Simulation summary

- MgNd in #123, (001) biaxial strain, ε∥ = +2%, ε⊥ = 0: DFT-PBEsol average DOS within approximately ±0.4 eV of the Fermi level 3.917 states/eV per atom, maximum local spin moment 3.292 Bohr magnetons, strain energy 40.33 meV per atom, mean in-plane stress σ∥ (positive = tensile) 0.934 GPa [observed: MgNd (Pm-3m): ordered moment = 2.56 μB (for Nd, give or take 0.1, at 1.6 K, by neutron diffraction, on a powder)]
- Au4Ag2Pd3Sb3 in #156: DFT-r2SCAN average DOS within approximately ±0.4 eV of the Fermi level 0.475 states/eV per atom
- ZrTa5C6 in #164, uniaxial strain ∥ [11-20]: +2%, transverse dimensions constant: DFT-r2SCAN average DOS within approximately ±0.4 eV of the Fermi level 0.290 states/eV per atom, strain energy 8.247 meV per atom, uniaxial stress σ (positive in tension) 11.25 GPa
- Pd8Ge3Si in Pmm2, on the lattice of Ni8Ge3Si: WC average DOS within approximately ±0.4 eV of the Fermi level 0.321 states/eV per atom
- WTi3Se5Te3 in #156, under 2 GPa: optB88-vdW average DOS within approximately ±0.4 eV of the Fermi level 0.571 states/eV per atom
- Fe3Pt3Pd2Ni4 in #25, [010]–[100] shear strain: +2.25%: DFT-PBE average DOS within approximately ±0.4 eV of the Fermi level 0.971 states/eV per atom, spin polarisation in the vicinity of the Fermi level -52.00 %, maximum local spin moment 3.155 Bohr magnetons, strain energy 2.337 meV per atom, shear stress 2.499 GPa
- Mo3ReS8 in #187: DFT-PBE average DOS within approximately ±0.4 eV of the Fermi level 0.257 states/eV per atom
- W2MoN3 in #156: rVV10 average DOS within approximately ±0.4 eV of the Fermi level 0.717 states/eV per atom
- Mn7FeNi8 in #69: DFT-PBEsol average DOS within approximately ±0.4 eV of the Fermi level 0.841 states/eV per atom, spin polarisation in the vicinity of the Fermi level -47.38 %, maximum local spin moment 3.469 Bohr magnetons
- NbW3O8 in #10: DFT-PBE average DOS within approximately ±0.4 eV of the Fermi level 0.365 states/eV per atom
- TaNbC2 in #174, under 5 GPa: DFT-PBE average DOS within approximately ±0.4 eV of the Fermi level 0.528 states/eV per atom
- Co3Sn2S2 in R-3m, spins ferromagnetic: DFT-PBEsol average DOS within approximately ±0.4 eV of the Fermi level 0.539 states/eV per atom, spin polarisation in the vicinity of the Fermi level 17.14 %, maximum local spin moment 0.315 Bohr magnetons [observed: Co3Sn2S2 (rhombohedral shandite, R-3m): ordered moment = 0.3 μB (for Co, earlier transport measurements as cited)]
- SnGeSb4Te8 in C2/m, -2.4% biaxial strain in the (100) plane: DFT-PBE average DOS within approximately ±0.4 eV of the Fermi level 0.438 states/eV per atom, strain energy 6.776 meV per atom, mean in-plane stress σ∥ (positive = tensile) -1.403 GPa
- GeBiSbTe4 in #12, (010) biaxial strain, ε∥ = +1%, ε⊥ = 0: DFT-r2SCAN (remark: doubtful: the average over energy may be far from the value at the Fermi level itself, and can even change the other way) average DOS within approximately ±0.4 eV of the Fermi level 0.410 states/eV per atom
- Be2LiZnAl2 in #6: DFT-PBE average DOS within approximately ±0.4 eV of the Fermi level 0.216 states/eV per atom
- AlBN2 in #156, under 4.5 GPa: PBE+D3(BJ) (remark: doubtful) average DOS within approximately ±0.4 eV of the Fermi level 0.258 states/eV per atom
- cubic PdSe2, initially in the pyrite phase: DFT (LDA) average DOS within approximately ±0.4 eV of the Fermi level 0.556 states/eV per atom, energy relative to the Pbca phase -0.060 meV per atom
- Co2Ni3CuAl6 in Cm: r2SCAN+rVV10 average DOS within approximately ±0.4 eV of the Fermi level 0.499 states/eV per atom
- NbWCr2N2 in #129, +1.5% (100) biaxial strain: DFT-PBEsol average DOS within approximately ±0.4 eV of the Fermi level 0.446 states/eV per atom, strain energy 8.338 meV per atom, mean in-plane stress σ∥ (positive = tensile) 7.951 GPa
- HfNbSi2C4 in #156, uniaxially strained by -1.5% along [0001]: DFT-PBEsol average DOS within approximately ±0.4 eV of the Fermi level 0.265 states/eV per atom, strain energy 2.185 meV per atom, uniaxial stress σ (positive in tension) -3.257 GPa
- Ga5BN3P3 in #8: DFT-PBEsol average DOS within approximately ±0.4 eV of the Fermi level 0.058 states/eV per atom
- B-phase VO2: DFT-PBE average DOS within approximately ±0.4 eV of the Fermi level 0.417 states/eV per atom, spin polarisation in the vicinity of the Fermi level 92.38 %, maximum local spin moment 1.165 Bohr magnetons
- CrSO6 in #139, under 7.5 GPa: DFT-PBE average DOS within approximately ±0.4 eV of the Fermi level 0.589 states/eV per atom
- HfZr6TiN8 in #10, uniaxially strained by -3% along [010]: DFT-PBEsol average DOS within approximately ±0.4 eV of the Fermi level 0.316 states/eV per atom, strain energy 12.97 meV per atom, uniaxial stress σ (positive in tension) -12.07 GPa
- Hf2TiVO8 in #35: DFT-PBEsol (remark: doubtful: the average over energy may be far from the value at the Fermi level itself, and can even change the other way) average DOS within approximately ±0.4 eV of the Fermi level 0.280 states/eV per atom, spin polarisation in the vicinity of the Fermi level 96.73 %
- Ta3VSe8 in #156: PBE+D3(BJ) average DOS within approximately ±0.4 eV of the Fermi level 0.612 states/eV per atom, spin polarisation in the vicinity of the Fermi level -8.37 %, maximum local spin moment 0.914 Bohr magnetons
- Li13Sn5 in P-3m1, at 9 GPa: r2SCAN+D3(BJ)-ATM average DOS within approximately ±0.4 eV of the Fermi level 0.153 states/eV per atom
- TaVN2 in #156: optB88-vdW average DOS within approximately ±0.4 eV of the Fermi level 0.574 states/eV per atom
- BaMoP2O8 in #12, uniaxial strain ∥ [001]: +2%, transverse dimensions constant: DFT (LDA) (remark: doubtful) average DOS within approximately ±0.4 eV of the Fermi level 0.259 states/eV per atom, spin polarisation in the vicinity of the Fermi level 89.58 %
- BaPb3 in #166: DFT (LDA) average DOS within approximately ±0.4 eV of the Fermi level 0.512 states/eV per atom
- GeSe in F-43m: DFT (LDA) average DOS within approximately ±0.4 eV of the Fermi level 0.267 states/eV per atom
- W3Mo3Co7 in #160: DFT-PBEsol average DOS within approximately ±0.4 eV of the Fermi level 1.126 states/eV per atom, spin polarisation in the vicinity of the Fermi level -5.33 %, maximum local spin moment 0.939 Bohr magnetons